[DFT-LDA] monoclinic Hf2Ta3 (100) (space group #12), film thickness 13.8 Å: work function φ = 3.6 eV
[DFT-LDA] Fe2NiSe3 (space group P21/m), sheet, 1 layer: magnetic moment = 0.0 μ_B/atom
[HSE06@PBE] orthorhombic RbMgHBr2 (space group #47): calculated largest gap near EF = 5.183 eV, calculated highest occupied to lowest unoccupied eigenvalue gap = 5.183 eV
[DFT (PBE)] trigonal Nb6CN2 (space group #164), V_C^{×} center, supercell size: 36 atoms: DOS within ~0.4 eV of EF = 0.523 states/eV per atom
[r2SCAN meta-GGA] triclinic SnSi5C3Ge3 (space group #1): DOS within ~0.4 eV of EF = 0.087 states/eV per atom
[DFT (PBEsol)] MnAu4 (space group I4/m), (110) surface, 9.1 Å film: work function φ = 5.0 eV
[DFT (PBEsol)] tetragonal Ti3CN2 (space group #139): mean atomic volume = 9 Å³/atom
[r2SCAN meta-GGA] monoclinic TaNbP2 (010) (space group #7), film thickness 14.1 Å: electron affinity = 3.9 eV
[DFT (PBE)] triclinic In2Al5GaO12 (space group #1): mean atomic volume = 11 Å³/atom
[DFT (PBE)] cubic Heusler Mn3Ga (remark: not the ground state): DOS within ~0.4 eV of EF = 1.207 states/eV per atom, spin polarization near the Fermi level = 1.71 %, maximum site-projected spin moment = 1.325 μ_B; vs lab value: Mn3Ga (D0_22, I4/mmm): ordered moment 3.29 μB (for Mn, 2b site, total magnitude, tilted 21 deg from c-axis, neutron diffraction)
[DFT (PBEsol)] rhombohedral ScAl (space group #166): lattice constant a = 4.732 Å, c lattice constant = 5.796 Å, ρ = 3.189 g/cm^3, mean nearest-neighbour (NN) spacing = 2.898 Å, mean interatomic distance between scandium and its 8 nearest neighbouring atoms = 2.898 Å
[r2SCAN meta-GGA] tetragonal Cd2TeSe (space group #115), vanadium-on-Cd substitution, substituted fraction x = 1/16: calculated largest gap near EF = 0.322 eV, calculated highest occupied to lowest unoccupied eigenvalue gap = 0.127 eV
[r2SCAN meta-GGA] rock-salt HfN (space group Fm-3m): DOS within ~0.2 eV of EF = 0.300 states/eV per atom, average Fermi velocity = 11.06 10⁵ m/s
[revTPSS] cubic ZnCdIn4S8 (space group #216) (remark: doubtful: it includes the strain energy of another functional's geometry): mixing energy relative to ZnIn2S4 and CdIn2S4 in the Fd-3m structure = 6.866 meV/atom
[rev-vdW-DF2] orthorhombic ZrTiSi2 (100) (space group #31), film thickness 7.4 Å (remark: doubtful: it includes the strain energy of another functional's geometry): surface energy σ = 2.1 J m-2
[DFT-LDA] hexagonal WSeTe (space group #187), W_Se^{×} center, supercell size: 24 atoms: calculated largest gap near EF = 0.385 eV, calculated highest occupied to lowest unoccupied eigenvalue gap = 0.000 eV
[DFT (PBEsol)] La2Ru6InSi3 (space group Pmm2), Sr substituting for La (next to 2 In, 2 La, 12 Ru and 4 Si), 1 in 4: DOS within ~0.4 eV of EF = 0.817 states/eV per atom
[PBE+D3(BJ)] orthorhombic W3MoS8 (space group #44), S_W^{×} center (site 2 of 2), supercell size: 24 atoms: average nearest-neighbor outward relaxation at the defect site = 0.016 Å, largest host-atom relaxation distance = 0.061 Å
[HSE06@PBE] triclinic Sn3Se2S4 (space group #2), 2D form, 1 monolayer: calculated smallest direct gap = 2.296 eV
[PBEsol+D3(BJ)-ATM] zinc-blende GaN (space group F-43m): mean atomic volume = 11 Å³/atom; vs lab value: GaN (P63mc): volume 11.52 Å³/atom (diffraction)
[MACE-MPA-0 (machine-learned potential)] orthorhombic CoNi3GeSi3 (space group #44): highest zone-center phonon frequency of the computed cell = 344.1 cm^-1
[HSE06 hybrid DFT] cubic Ca4SiI3Br (space group #215) (remark: doubtful: it includes the strain energy of another functional's geometry): mixing energy relative to Ca4SiBr4 and Ca4SiI4 in the P-43m structure = -8.414 meV/atom
[r2SCAN meta-GGA] tetragonal CeCu2Ge2 (space group #139): magnetic moment = 0.1 μ_B/atom
[MACE-MPA-0 (machine-learned potential)] monoclinic In2Ga2AlAs5 (space group #8): transverse acoustic velocity vT in polycrystalline form = 2.281 km s⁻¹, Debye temperature from elastic constants = 256.7 K